Calculated properties

Calculations on Cs2AgSbCl6 double perovskite in No. 225 (+1.5% isotropic strain within the (001) plane) with PBEsol yield a static εr of 14.
Calculations on Y2HfGeO7 in Cm (+1.6% uniaxial strain along [010]) with PBE yield a strain energy of 0.763 meV atom⁻¹ and a σ_uniaxial (tensile > 0) of 1.000 GPa.
Calculations on rock-salt TiN in Fm-3m with PW91 yield an electronic density of states near the Fermi level (within about 0.2 eV) of 0.426 states/eV per atom and a Fermi velocity averaged over the Fermi surface of 7.025 10⁵ m/s.
With PBEsol, we obtain for Mn3AlC (manganese aluminum carbide) in No. 221 an electronic density of states near the Fermi level (within about 0.2 eV) of 0.729 states/eV per atom, a DOS spin polarization near EF of -37.75 % and a largest local spin magnetic moment μ_spin of 1.275 Bohr magnetons. In the lab, it shows an ordered moment of 1.25 μB (perovskite type, for Mn).
Calculations on Sr3Ti2HfO9 (strontium titanium hafnium oxide) in No. 123 with MACE-MPA-0 (machine-learned potential) yield a mean atomic volume of 13 Å³ per atom.
With LDA, we obtain for Ni3Au intermetallic in No. 44 an electronic density of states near the Fermi level (within about 0.2 eV) of 1.713 states/eV per atom, a Fermi velocity averaged over the Fermi surface of 1.723 10⁵ m/s, a DOS spin polarization near EF of -75.30 % and a largest local spin magnetic moment μ_spin of 0.527 Bohr magnetons.
Calculations on AgCuIn intermetallic in No. 156 with PBEsol yield a mean atomic volume of 17 Å³ per atom.
Calculations on SnHf2SiO8 in Pmmn with HSE06@PBE yield a computed energy gap of 4.6 eV.
With PBE, we obtain for Hf3FeNi6 intermetallic in No. 2 a largest local spin magnetic moment μ_spin of 0.680 Bohr magnetons.
With LDA, we obtain for InGaO3 (indium gallium oxide) in No. 8 a mean atomic volume of 12 Å³ per atom. Measurements on InGaO3 (P63/mmc) find a volume of 11.42 Å³/atom (diffraction).
With LDA, we obtain for WVS2Te2 in No. 156 an electronic density of states near the Fermi level (within about 0.2 eV) of 0.444 states/eV per atom, a DOS spin polarization near EF of -31.66 % and a largest local spin magnetic moment μ_spin of 0.496 Bohr magnetons.
With r2SCAN, we obtain for Ti3Mo5N8 in Pmm2 (+1.5% uniaxial strain along [001]) an a-axis lattice constant of 2.852 angstrom, a lattice parameter b of 11.14 angstrom, a c lattice constant of 5.018 angstrom, a density ρ of 7.660 g/cm³, a mean nearest-neighbor separation of 2.150 angstrom and a minimum first-shell coordination distance d_min of Ti of 2.149 angstrom.
With PBEsol, we obtain for TlInZr2O6 (thallium indium zirconium oxide) in No. 38 a mean atomic volume of 14 Å³ per atom.
With MACE-MPA-0 (machine-learned potential), we obtain for NbCu5 intermetallic in No. 167 a K0 of 150 GPa.
Calculations on GeSiO4 in I41md with SevenNet-l3i5 (machine-learned potential) yield an enthalpy of formation of -2.1 eV atom⁻¹.
Calculations on RuCo3Si8 (ruthenium cobalt silicide) in No. 65 with PBE yield an enthalpy of formation of -0.4 eV atom⁻¹.